Formula, Space group, System, Method, Remark, Result, experiment
FeSi-type RuSi, P213, -, rSCAN, -, calculated widest band gap in the vicinity of the Fermi level 0.290 eV; calculated E_LUMO − E_HOMO 0.290 eV, band gap 0.31 eV (activated resistivity)
GaSc7N8, C2/m, "neutral Ga-on-Sc antisite defect (GaSc) (site 2 of 4), 32-atom cell, from the pure elements", r2SCAN+rVV10, doubtful: it includes the strain energy of another functional's geometry, defect formation enthalpy ΔHf 4.3 eV, -
GaInYLa, F-43m, -, MACE-MPA-0 (machine-learned potential), without LO-TO splitting, highest Γ-point phonon frequency 124 1/cm, -
Y5GaAl4, P4/mmm, "(110) surface, 7.5 Å film", hybrid DFT (HSE06), -, calculated band gap Eg 0.0 eV, -
BaSr8Ca4, -, "(100) film, about 7 Å thick (on the ordered crystal's own axes)", DFT (r2SCAN), -, calculated band gap Eg 0.0 eV, -
Cu4U2As5(101) slab, I4/mmm, 11.7 Å film, DFT-PBEsol, -, density of states within about 0.2 eV of the Fermi energy 1.119 states/eV per atom; spin polarisation in the vicinity of the Fermi level 82.36 %; largest on-site spin moment 1.969 μ_B, -
Al4Mo, Cm, "Mg substituting for Mo (MgMo) (10-fold site), 1 in 6", r2SCAN+SOC, doubtful: it includes the strain energy of another functional's geometry, ΔE_sub 2.1 eV, -
Zn3Mo2O9, P21/m, "W substituting for Zn (site 2 of 3), 1 in 6", hybrid DFT (HSE06), -, calculated widest band gap in the vicinity of the Fermi level 2.253 eV; calculated E_LUMO − E_HOMO 0.978 eV; total spin magnetic moment of the cell 3.999 μ_B; largest on-site spin moment 1.815 μ_B, -
Cu4Ag3, R3, "neutral Ag vacancy (VAg), 28-atom cell, Ag-rich", hybrid DFT (HSE06), doubtful: it includes the strain energy of another functional's geometry, defect formation enthalpy ΔHf 0.6 eV, -
A15 Nb3Ge, -, "Li substituting for Nb (LiNb), 1 in 24", WC, doubtful: it includes the strain energy of another functional's geometry, ΔE_sub 0.7 eV, -
PuPd2Si2, I4/mmm, "(100) surface, 8.1 Å film", DFT-PBEsol, not the ground state, surface energy σ 1.7 J m-2, -
AuPd3Cr(001) slab, C2/c, 4.5 Å film, hybrid DFT (HSE06), not the ground state, density of states within about 0.2 eV of the Fermi energy 0.214 states/eV per atom; spin polarisation in the vicinity of the Fermi level 6.02 %; largest on-site spin moment 3.646 μ_B, -
LiNa3B4C4, P-6m2, -, GAM, -, volume 9 Å³ per atom, -
Si2SeS, P1, -, TPSSh, -, calculated band gap Eg 0.9 eV, -
Sn2Hf2S5Te3, Cm, "neutral Sn self-interstitial (Sn_i), 36-atom cell, from the pure elements", hybrid DFT (HSE06), doubtful: it includes the strain energy of another functional's geometry, defect formation enthalpy ΔHf 0.0 eV, -
Ti2Ir6B, P4/mmm, "Pd substituting for Ir (13-fold site), 1 in 24", optB88-vdW, doubtful: it includes the strain energy of another functional's geometry, ΔE_sub 0.4 eV, -